Compound & Symmetry & Case & Functional & Result & lab value \\
\hline
LaTiN2 & P4/nmm & - & r2SCAN+rVV10 & formation enthalpy -1.75 eV per atom & - \\
actinium magnesium silicide (AcMg$_{2}$Si$_{2}$) & P4/mmm & - & DFT-PBEsol & mean atomic volume 22.3 Å^3/atom & - \\
SrSnSe2 & R-3m & - & DFT (r2SCAN) & modulus of rigidity 28 GPa; Young's modulus E 70 GPa & - \\
B3 beryllium telluride & - & - & DFT (r2SCAN) & high-frequency dielectric constant ε$_{∞}$ (r2SCAN) 6.88 & electronic permittivity 6.9 \\
TlAlTe2 & I4/mcm & - & hybrid DFT (HSE06) & calculated minimum direct band gap 1.10 eV & - \\
bismuth niobium telluride (Bi$_{2}$Nb$_{3}$Te$_{5}$) & I$\bar{4}$3m & temperature: 600, bands: hse06, carriers: holes, doping: 19 & strained cells' stresses (r2SCAN+rVV10) & longitudinal modulus used as AMSET input 184 GPa & - \\
magnesium zinc nitride (Mg$_{19}$Zn$_{8}$N$_{18}$) & P31m & - & DFT (r2SCAN) & mean atomic volume 12.2 Å^3/atom & - \\
Mg3ZnO4 & Cm & - & the Bethe-Salpeter equation (on r2SCAN's bands) & S$_{1}$ exciton binding energy (BSE) 0.489 eV; oscillator strength f of the lowest-energy bright exciton, maximized over light polarization 1.9 per nm³; total oscillator strength f$_{tot}$ of the first bright exciton 0.62 per nm³; energy spacing from the lowest singlet exciton (S$_{1}$) to the first nondark one 0.000 meV; E(first bright exciton) − E(S$_{1}$) 0.000 meV & - \\
SrB2O4 & C2 & - & G0W0 from r2SCAN (with r2SCAN's spin-orbit coupling added) & calculated lowest direct G₀W₀ quasiparticle gap including SOC 8.24 eV; calculated G0W0+SOC direct–fundamental gap difference 0.01 eV & - \\
KNaSrHgSbAs & Pmc2$_{1}$ & - & DFT (r2SCAN) & bulk elastic modulus 22 GPa & - \\
sulvanite-type copper tantalum selenide & - & - & DD-RSH-CAM with spin-orbit coupling & offset of the lowest direct gap above the band gap calculated with DD-RSH-CAM 0.62 eV & - \\
potassium beryllium silicide (K$_{2}$BeSi$_{4}$) & Pmmn & - & DFT (r2SCAN) & net magnetic moment μ 0.00 μB per atom & - \\
CaInSn intermetallic & P6$_{3}$mc & - & DFT (r2SCAN) & net magnetic moment μ 0.00 μB per atom & - \\
thallium aluminum oxide (TlAlO$_{3}$) & Pnma & - & DFT (r2SCAN) & formation enthalpy -2.00 eV per atom & - \\
cadmium zinc arsenide (CdZn$_{2}$As$_{2}$) & P4$_{2}$/nmc & (101) surface & r2SCAN+rVV10 & ionization energy 4.71 eV & - \\
Mg$_{3}$H$_{2}$O$_{2}$ & R$\bar{3}$m & temperature: 300 & r2SCAN+rVV10 & lattice contribution to the thermal conductivity at 300 K (directional average, single isotope per element, r2SCAN + BTE) 20.99 W m⁻¹ K⁻¹; fractional four-phonon contribution to the inverse lifetime of heat-carrying phonons at 300 K from Boltzmann transport theory at the r2SCAN level 5.0 %; Λ$_{50}$ at 300 K (phonon BTE, r2SCAN) 20.5 nm & - \\